{"formula": "tetragonal LiSbO2", "sg": "P4mm", "case": "ultrathin sheet, 4 layers", "xc": "DFT (LDA)", "computed direct band gap [eV]": 1.366}
{"formula": "Hf2Sn2S3Se5", "sg": "Cm", "case": "sheet, 1 layer", "xc": "r2SCAN+rVV10", "computed direct band gap [eV]": 1.636}
{"formula": "rhombohedral Mg4SiGe(11-20) slab", "sg": "R-3m", "case": "9.0 Å film", "xc": "MS2", "computed direct band gap [eV]": 0.770}
{"formula": "orthorhombic yttrium scandium nitride Y2Sc3N5(010) slab", "sg": "Immm", "case": "9.4 Å film", "xc": "DFT-PBEsol", "remark": "doubtful: the gap is so narrow that the bands may be crossed or inverted", "computed direct band gap [eV]": 0.111}
{"formula": "1T-SnSe2", "case": "ultrathin sheet, 4 layers", "xc": "DFT (LDA)", "computed direct band gap [eV]": 0.734, "expt.": "bulk SnSe2 (P-3m1): smallest direct gap 1.62 eV (optical measurement)"}
{"formula": "rhombohedral Na2Li2TeSe(11-20) slab", "sg": "R3m", "case": "11.8 Å film", "xc": "r2SCAN+D3(BJ)", "computed direct band gap [eV]": 2.841}
{"formula": "alpha-cristobalite GeO2", "sg": "P41212", "xc": "HSE06@PBE", "computed direct band gap [eV]": 5.303, "expt.": "GeO2 (rutile, P42/mnm): band gap 4.6 eV (single crystal, spectroscopic ellipsometry)"}
{"formula": "hexagonal LaCl3", "sg": "P63/m", "case": "(0001) surface, 8.6 Å film", "xc": "DFT-HSE06", "computed direct band gap [eV]": 5.954, "expt.": "bulk LaCl3 (P63/m): band gap 7.0 eV"}
{"formula": "tetragonal zirconium oxide ZrO2(100) slab", "sg": "P42/nmc", "case": "7.2 Å film", "xc": "revPBE", "computed direct band gap [eV]": 3.603, "expt.": "ZrO2 (tetragonal, P42/nmc): smallest direct gap 5.87 eV (film, nanostructure, 5 nm layers in Al2O3 nanolaminate, Al2O3 absorption subtracted, optical transmission and reflection)"}
{"formula": "trigonal InGaBP3(11-20) slab", "sg": "P3m1", "case": "7.5 Å film", "xc": "HSEsol", "computed direct band gap [eV]": 1.688}
{"formula": "AlCl3", "sg": "C2/m", "xc": "HSE06@PBE", "computed direct band gap [eV]": 6.682}
{"formula": "Al5As4Sb", "sg": "R3m", "case": "(11-20) surface, 4.1 Å film", "xc": "DFT-HSE06", "computed direct band gap [eV]": 2.582}
{"formula": "rhombohedral InAlPAs", "sg": "R3m", "xc": "DFT-HSE06", "computed direct band gap [eV]": 1.405}
{"formula": "trigonal gallium aluminum nitride GaAlN2(11-20) slab", "sg": "P3m1", "case": "7.8 Å film", "xc": "HSE06@PBE", "computed direct band gap [eV]": 3.504}
{"formula": "monoclinic scandium aluminum nitride ScAlN2", "sg": "C2/m", "xc": "HSE03", "computed direct band gap [eV]": 2.643}
{"formula": "trigonal SnGe2SeTe2(11-20) slab", "sg": "P3m1", "case": "4.2 Å film", "xc": "rSCAN", "computed direct band gap [eV]": 0.958}
{"formula": "PtPdSe2S2", "sg": "Pc", "case": "sheet, 1 layer", "xc": "HSE06@PBE", "computed direct band gap [eV]": 2.342}
{"formula": "TiO2(B)", "sg": "C2/m", "xc": "DFT-HSE06", "computed direct band gap [eV]": 4.479, "expt.": "TiO2 (anatase, I41/amd): smallest direct gap 3.5 eV"}
{"formula": "orthorhombic Sn3Se2Te(100) slab", "sg": "Immm", "case": "8.7 Å film", "xc": "DFT-PBE", "computed direct band gap [eV]": 0.410}
{"formula": "CdZnSSe", "sg": "Pmc21", "case": "(010) surface, 7.0 Å film", "xc": "HSE06@PBE", "computed direct band gap [eV]": 2.656, "expt.": "Cd0.5Zn0.5S0.5Se0.5 (wurtzite, P63mc): band gap 2.43 eV (film, 300 K, optical transmission)"}
{"formula": "alpha-cristobalite SiO2", "sg": "P41212", "xc": "DFT-HSE06", "computed direct band gap [eV]": 7.423, "expt.": "SiO2 (P42/mnm): optical gap 8.75 eV (single crystal, 290 K, optical absorption threshold)"}
{"formula": "Sc3AlN4", "sg": "C2/m", "case": "(010) surface, 6.2 Å film", "xc": "DFT-PBEsol", "remark": "doubtful: the cells may differ in a second way, such as a distortion that only some of them made, so their differences needn't come from the stated change", "computed direct band gap [eV]": 1.257}
{"formula": "3C-SiC(110) slab", "sg": "F-43m", "case": "10.8 Å film, hydrogen-capped", "xc": "HSE06@PBE", "computed direct band gap [eV]": 2.853, "expt.": "bulk SiC (3C, F-43m): smallest direct gap 6.0 eV (298 K)"}
{"formula": "rhombohedral SnSb2Te4", "sg": "R-3m", "case": "ultrathin sheet, 1 layer", "xc": "DFT-HSE06", "computed direct band gap [eV]": 0.961}